Calculated properties

## monoclinic YB (space group P2₁/m, No. 11)
HSE06 results
calculated electronic band gap: 0.0 eV

## cubic Laves phase Cr₂Ti, sheared by +3.38% between the [001] and [110] axes
PBEsol results
calculated electronic band gap: 0.0 eV

## monoclinic ordered Sr₂Zn₀.₅Cd₀.₅Bi₂ (space group Cm, No. 8), (001) in-plane biaxial strain of +1.2%
PBE0 results
calculated electronic band gap: 0.9 eV

## Sc2GaN3 (space group I4/mmm)
WC results
calculated electronic band gap: 0.4 eV

## orthorhombic Al₅Ga₂P₇ (space group Imm2, No. 44)
r²SCAN results
calculated electronic band gap: 1.8 eV

## orthorhombic CsHO (space group Cmc2₁, No. 36), (001) in-plane biaxial strain of +3%
DD-r2SCANH results
calculated electronic band gap: 7.3 eV

## monoclinic ScLuLa₂O₆ (space group P2₁/c, No. 14)
HSE06 results
calculated electronic band gap: 6.1 eV

## MgCdSn2P4 (space group I-4)
r2SCAN+SOC results
calculated electronic band gap: 1.3 eV

## Hf3S2Se3Te (space group P3m1)
r2SCAN-L results
calculated electronic band gap: 0.0 eV

## rhombohedral PbSn₂Si (space group R3m, No. 160), in the Sn₂GeSi lattice
PBEsol results
calculated electronic band gap: 0.0 eV

## rhombohedral HfS₂ (space group R3̄m, No. 166)
HSE06+D3(BJ) results
calculated electronic band gap: 1.8 eV
experimental value: HfS2 (1T octahedral layered, P-3m1): band gap = 1.96 eV

## rhombohedral ordered AlP₀.₂As₀.₄Sb₀.₄ (space group R3m, No. 160)
HSE06 results
calculated electronic band gap: 1.2 eV

## tetragonal ZnFr₂F₅ (space group P4/mmm, No. 123), uniaxial strain ε = +2% along [110]
HSE06 results
calculated electronic band gap: 0.0 eV

## MgHgSi2As3P (space group P1)
LDA results
calculated electronic band gap: 0.9 eV

## rock-salt BaO, (001) in-plane biaxial strain of +1.2%
DSH results
calculated electronic band gap: 4.6 eV
experimental value: unstrained BaO (rocksalt, Fm-3m): band gap = 4.0 eV

## rhombohedral GaTlPAs (space group R3m, No. 160)
EV93 results
calculated electronic band gap: 0.0 eV

## Ta3Ge2Sn (space group P3m1)
HSE12 results
calculated electronic band gap: 0.0 eV

## BaSe3 (space group P-421m), on the lattice of BaTe3
PBE0 results
calculated electronic band gap: 2.4 eV
experimental value: unstrained BaSe3 (P-421m): band gap = 1.6 eV (powder, optical absorption edge)

## orthorhombic CoTaZrSi₂ (space group F222, No. 22)
HSE06 results
calculated electronic band gap: 0.0 eV

## rhombohedral GeBi₂Te₄ (space group R3̄m, No. 166), uniaxial strain ε = -3.6% along [11̄00]
LDA (VWN) results
calculated electronic band gap: 0.4 eV
experimental value: unstrained GeBi2Te4 (R-3m): band gap = 0.2 eV (0 K)

## 2H-WSe2 (space group P63/mmc)
r2SCANh results
calculated electronic band gap: 1.6 eV
experimental value: band gap = 1.32 eV (layered bulk crystal, scanning tunnelling spectroscopy)

## tetragonal CuPt₃ (space group I4/mmm, No. 139)
HSE03 results
calculated electronic band gap: 0.0 eV

## CuAu-ordered Ga₀.₅Al₀.₅N (space group P4̄m2, No. 115), at 16 GPa
HSE06@PBE results
calculated electronic band gap: 4.6 eV

## orthorhombic Zn₂CdO₃ (space group Imm2, No. 44)
HSE06 results
calculated electronic band gap: 1.7 eV